Computed values

Within r2SCAN+rVV10, Ba3O2Te [Immm] is found to have a V/N of 28 Å³/atom. Within r2SCAN+rVV10, MgNaSb [P4/nmm] is found to have a V/N of 27 Å³/atom. Experiment gives MgNaSb (P4/nmm) a volume of 27.57 Å³/atom (diffraction). AgLaSb₂ [P4/nmm] was studied in r2SCAN meta-GGA, where its V/N equals 27 Å³/atom. Within HSE06 hybrid DFT, Sn₁₂PdMg₅O₃₀ [Amm2] is found to have a V/N of 13 Å³/atom. Within HSE06 hybrid DFT, BaSr2BiI3 [P3121] is found to have a V/N of 46 Å³/atom. Within HSE06 hybrid DFT, V₃B₂O₆ [R-3] is found to have a V/N of 10 Å³/atom. OsHf₆Te₂ [P-62m] was studied in GGA-PBEsol, where its V/N equals 20 Å³/atom. Within r2SCAN meta-GGA, SnTa₆Te [Cmcm] is found to have a V/N of 21 Å³/atom.